| Compound | System | Method | Volume per atom [Å³ per atom] | lab value |
|---|---|---|---|---|
| karrooite (magnesium dititanate) | - | SevenNet-l3i5 (machine-learned potential) | 12 | volume 11.37 Å³/atom (diffraction) |
| tetragonal molybdenum disilicide | (110) in-plane biaxial strain of +1.5% | GGA-PBE | 14 | unstrained MoSi2 (I4/mmm): volume 13.42 Å³/atom (diffraction) |